Simulation summary

| Compound | Space group | Case | Method | Result | experiment |
|---|---|---|---|---|---|
| Au2Cu3NiIn2 | Amm2 | - | r²SCAN | density ρ 11.87 g/cm3; avg. NN distance rNN 2.663 Å; unit cell dimension a 4.436 Å; cell parameter along the b axis 5.594 Å; unit-cell edge length c 9.844 Å; average distance from the In site to its 12 nearest neighbors 2.802 Å | - |
| Ga7AlN2Sb6 | R3m | - | r²SCAN | density ρ 5.407 g/cm3; avg. NN distance rNN 2.393 Å; unit cell dimension a 4.119 Å; unit-cell edge length c 79.85 Å; average distance from the N site to its 4 nearest neighbors 2.283 Å | - |
| Na2AlCoO4 | P2/m | - | r²SCAN | density ρ 4.367 g/cm3; avg. NN distance rNN 2.018 Å; unit cell dimension a 4.962 Å; cell parameter along the b axis 2.872 Å; unit-cell edge length c 5.484 Å; β (conventional cell) 107.6 ° | - |
| Ba3Sr3Zn2CdIn3 | Imm2 | - | r²SCAN | density ρ 5.018 g/cm3; avg. NN distance rNN 3.540 Å; unit cell dimension a 5.819 Å; cell parameter along the b axis 17.42 Å; unit-cell edge length c 8.244 Å; average distance from the In site to its 8 nearest neighbors 3.563 Å | - |
| Sr2Pd2Ag | P4/mbm | - | GGA-PBEsol | density ρ 6.951 g/cm3; avg. NN distance rNN 2.860 Å; unit cell dimension a 7.471 Å; unit-cell edge length c 4.245 Å; shortest interatomic distance involving Pd 2.714 Å | - |
| Au4Pb | I4/m | - | r²SCAN | density ρ 16.45 g/cm3; avg. NN distance rNN 2.851 Å; unit cell dimension a 7.726 Å; unit-cell edge length c 3.365 Å; average distance from the Pb site to its 12 nearest neighbors 3.223 Å | - |
| PuRh3 | Pm-3m | +1% biaxial strain in the (110) plane | r²SCAN | density ρ 14.53 g/cm3; avg. NN distance rNN 2.780 Å; distance from plutonium to the closest atom in its first coordination shell 2.780 Å; longest Pu–X distance (X = first-shell neighbor) 2.835 Å; relative change in the (110) interplanar spacing -0.942 % | - |
| EuAgTeF | P4/nmm | - | GGA-PBEsol | density ρ 7.990 g/cm3; avg. NN distance rNN 2.683 Å; unit cell dimension a 4.224 Å; unit-cell edge length c 9.467 Å; average distance from the Ag site to its 8 nearest neighbors 2.923 Å | - |
| Mg2WMoN4 | P-6m2 | - | r²SCAN | density ρ 8.246 g/cm3; avg. NN distance rNN 2.130 Å; unit cell dimension a 2.912 Å; average distance from the Mg site to its 6 nearest neighbors 2.148 Å | - |
| NaCuFeTeSe | P3m1 | - | GGA-PBEsol | density ρ 5.510 g/cm3; avg. NN distance rNN 2.595 Å; unit cell dimension a 4.013 Å; unit-cell edge length c 22.62 Å; avg. 1NN shell distance (Fe site) 2.595 Å | - |
| Pb2Cd2SnSe5 | P-1 | P-1 order with 50% unlike pairs | GGA-PBEsol | density ρ 7.497 g/cm3; avg. NN distance rNN 2.864 Å; unit cell dimension a 7.220 Å; cell parameter along the b axis 8.303 Å; unit-cell edge length c 9.334 Å | - |
| TaCo4Au | F-43m | - | GGA-PBEsol | density ρ 13.97 g/cm3; avg. NN distance rNN 2.478 Å; unit cell dimension a 6.632 Å; average distance from the Co site to its 6 nearest neighbors 2.345 Å | - |
| bcc Ta | - | - | r²SCAN | density ρ 16.65 g/cm3; avg. NN distance rNN 2.862 Å; unit cell dimension a 3.305 Å; average distance from the Ta site to its 8 nearest neighbors 2.862 Å | density = 16.6 g/cm³ (cubic), a = 3.303 Å (bcc, bulk) |
| Rb2GeBr3Cl2I | Cm | - | GGA-PBEsol | density ρ 3.925 g/cm3; avg. NN distance rNN 2.710 Å; unit cell dimension a 10.35 Å; cell parameter along the b axis 10.62 Å; unit-cell edge length c 7.325 Å; β (conventional cell) 134.3 ° | - |
| CuGe2SSe2 | Imm2 | - | r²SCAN | density ρ 5.836 g/cm3; avg. NN distance rNN 2.609 Å; unit cell dimension a 3.797 Å; cell parameter along the b axis 5.280 Å; unit-cell edge length c 11.32 Å; average distance from the Cu site to its 6 nearest neighbors 2.636 Å | - |
| HfTa3N4 | C2/m | - | r²SCAN | density ρ 14.59 g/cm3; avg. NN distance rNN 2.237 Å; unit cell dimension a 12.79 Å; cell parameter along the b axis 2.948 Å; unit-cell edge length c 5.121 Å; β (conventional cell) 113.6 ° | - |
| Ca2ZnGe | Fm-3m | - | GGA-PBEsol | density ρ 3.917 g/cm3; avg. NN distance rNN 3.108 Å; unit cell dimension a 7.179 Å; average distance from the Ge site to its 8 nearest neighbors 3.108 Å | - |
| Sn2Ti2S3Te5 | P3m1 | - | r2SCAN+rVV10 | density ρ 5.594 g/cm3; avg. NN distance rNN 2.722 Å; unit cell dimension a 3.655 Å; unit-cell edge length c 27.39 Å; average distance from the Sn site to its 6 nearest neighbors 2.852 Å | - |
| L12 ZrAl3 | Pm-3m | - | GGA-PBEsol | density ρ 4.233 g/cm3; avg. NN distance rNN 2.880 Å; unit cell dimension a 4.072 Å; average distance from the Al site to its 12 nearest neighbors 2.880 Å | a = 4.08 Å; ZrAl3 (tetragonal, I4/mmm): density = 4.1 g/cm³ |
| ScIn2Al2Sb5 | R3m | - | r²SCAN | density ρ 4.715 g/cm3; avg. NN distance rNN 2.750 Å; unit cell dimension a 4.521 Å; unit-cell edge length c 111.9 Å; average distance from the Sb site to its 4 nearest neighbors 2.780 Å | - |
| PuS | P6_3/mmc | started as wurtzite | GGA-PBEsol | density ρ 8.912 g/cm3; avg. NN distance rNN 2.691 Å; unit cell dimension a 4.660 Å; unit-cell edge length c 5.471 Å; shortest interatomic distance involving Pu 2.691 Å | PuS (NaCl type, Fm-3m): density = 10.6 g/cm³ (from X-ray cell) |
| SrSnS3 | Pm-3m | - | r²SCAN | density ρ 4.008 g/cm3; avg. NN distance rNN 2.709 Å; unit cell dimension a 5.004 Å; average distance from the Sn site to its 6 nearest neighbors 2.502 Å | - |
| Pt3Al4 | R-3m | - | r²SCAN | density ρ 10.65 g/cm3; avg. NN distance rNN 2.533 Å; unit cell dimension a 4.255 Å; unit-cell edge length c 20.68 Å; avg. 1NN shell distance (Pt site) 2.747 Å | - |
| InAlS2 | I-42d | - | r2SCAN+rVV10 | density ρ 3.540 g/cm3; avg. NN distance rNN 2.471 Å; unit cell dimension a 6.875 Å; unit-cell edge length c 8.174 Å; shortest interatomic distance involving In 3.120 Å | - |
| Sc10Sb3As5Te2 | Amm2 | - | r²SCAN | density ρ 5.185 g/cm3; avg. NN distance rNN 2.734 Å; unit cell dimension a 5.705 Å; cell parameter along the b axis 5.705 Å; unit-cell edge length c 28.42 Å; average distance from the As site to its 6 nearest neighbors 2.805 Å | - |
| Mn5SeTe4 | I-4m2 | spins alternating (100) planes | GGA-PBEsol | density ρ 5.210 g/cm3; avg. NN distance rNN 2.597 Å | - |
| Cd2SnSiAs4 | Aem2 | - | r²SCAN | density ρ 5.314 g/cm3; avg. NN distance rNN 2.450 Å; unit cell dimension a 8.516 Å; cell parameter along the b axis 8.498 Å; unit-cell edge length c 11.59 Å | - |
| Zr5Si4 | R-3m | - | r²SCAN | density ρ 5.168 g/cm3; avg. NN distance rNN 2.659 Å; unit cell dimension a 3.961 Å; unit-cell edge length c 40.32 Å; average distance from the Si site to its 6 nearest neighbors 2.693 Å | Zr5Si4 (P41212): density = 5.682 g/cm³ (X-ray) |
| Ta12Cu3Ni | I4/mmm | - | r²SCAN | density ρ 15.28 g/cm3; avg. NN distance rNN 2.745 Å; unit cell dimension a 5.537 Å; unit-cell edge length c 17.15 Å; average distance from the Ta site to its 12 nearest neighbors 2.898 Å | - |
| Ca4PdSe6 | R-3c | - | GGA-PBEsol | density ρ 4.701 g/cm3; avg. NN distance rNN 2.696 Å; unit cell dimension a 11.38 Å; unit-cell edge length c 14.00 Å; avg. 1NN shell distance (Se site) 2.563 Å | - |
| Cs2PtBi2 | Cmcm | - | HSE | density ρ 6.858 g/cm3; avg. NN distance rNN 3.120 Å; unit cell dimension a 7.846 Å; cell parameter along the b axis 15.09 Å; unit-cell edge length c 7.188 Å; average distance from the Pt site to its 4 nearest neighbors 2.749 Å | - |
| La4ZnPdN4 | Cmmm | - | r²SCAN | density ρ 7.251 g/cm3; avg. NN distance rNN 2.180 Å; unit cell dimension a 5.302 Å; cell parameter along the b axis 12.71 Å; unit-cell edge length c 5.324 Å; average distance from the Zn site to its 2 nearest neighbors 1.942 Å | - |